Calculated properties

PET-OMat-S (machine-learned potential) predicts that Al1 Cu2 Ga1 Rh2 Ru2 (P4mm) has a V/N of 13.4 Å3/atom.
PET-OMat-S (machine-learned potential) gives ScAuPd4 (F-43m) a V/N of 17.0 Å3/atom.
r2SCAN+D3(BJ) gives GeH3BCl5NSi (P21/m) a V/N of 19.8 Å3/atom.
PET-OMAD-S+D3(BJ) (machine-learned potential) predicts that α-CF4 (C2/c) has a V/N of 14.8 Å3/atom. In experiments on it, the volume is 13.28 Å³/atom (diffraction).
r2SCAN+rVV10 predicts that Fe1 Ge2 Sc1 Ta1 (C2/m) has a V/N of 15.5 Å3/atom.
DFT (PBEsol) gives Au2 Cu1 Ni1 Sn2 (Immm) a V/N of 17.3 Å3/atom.
PET-OMAD-S (machine-learned potential) gives Mg1 O4 Ti2 (Fd$\bar{3}$m) (uniaxial strain ∥ [111]: +2.4%) a V/N of 10.8 Å3/atom.
HSE06+D3 gives Pt2 Se6 Zr1 (C2/m) (biaxial ε$_∥$ = -2.4%, (001) plane) a V/N of 22.4 Å3/atom.
r2SCAN-L predicts that Hf2 Pd1 Sb3 (P$\bar{4}$m2) has a V/N of 22.3 Å3/atom.
DFT (PBEsol) gives Ga2 Sr1 Te4 (Cccm) a V/N of 32.0 Å3/atom. Experimentally, it has a volume of 32.54 Å³/atom (diffraction).
r2SCAN meta-GGA gives Ga1 Si1 Zr4 (I422) a V/N of 19.9 Å3/atom.
DFT (PBEsol) predicts that Fe1 Ru7 (Fm$\bar{3}$m) has a V/N of 13.1 Å3/atom.
r2SCAN+D3(BJ) predicts that S3 Se1 W2 (R3m) (biaxial ε$_∥$ = -1.2%, (0001) plane) has a V/N of 18.3 Å3/atom.
r2SCAN meta-GGA gives Ca2 Cd1 O3 (C2/c) a V/N of 13.6 Å3/atom.
r2SCAN+D3(BJ) gives Bi4 Ca1 O8 Sr1 (Cm) a V/N of 17.4 Å3/atom.
OFR2 gives As3 B2 In2 Sb1 (Fmm2) (at p = 0.5 GPa) a V/N of 21.3 Å3/atom.
GFN1-xTB (tight binding) gives As1 In4 N1 P2 (Pm) (biaxial ε$_∥$ = -2%, (100) plane) a V/N of 23.7 Å3/atom.
HSE06 hybrid DFT predicts that Ca3 Pb1 Se4 (P4/mmm) has a V/N of 27.2 Å3/atom.
HSE06 hybrid DFT predicts that B6 Sc1 Ti2 (P6/mmm) has a V/N of 8.9 Å3/atom.
r2SCAN meta-GGA gives Cu1 O8 P2 Zn2 (P$\bar{1}$) (biaxial ε$_∥$ = -3.6%, (100) plane) a V/N of 10.5 Å3/atom.
DFT (PBEsol) predicts that UPdSb2 (P4/nmm) has a V/N of 21.8 Å3/atom.
r2SCAN meta-GGA predicts that Co3 Mo3 Nb1 (P$\bar{6}$m2) (uniaxial strain ∥ [11$\bar{2}$0]: -0.75%) has a V/N of 13.4 Å3/atom.
optPBE-vdW predicts that Cd2 S3 Sn1 (P$\bar{3}$m1) has a V/N of 22.5 Å3/atom.
vdW-DF3-opt2 predicts that Ba2 Cd1 O6 Se1 (Fm$\bar{3}$m) has a V/N of 13.9 Å3/atom.